Benchmark for C9H7NO2 (P21)

### Volume
| source | value | notes |
|---|---|---|
| r²SCAN+rVV10 | 9.27 Å³/atom | calculated |
| experiment | 10.46 Å³/atom | 294 K, diffraction |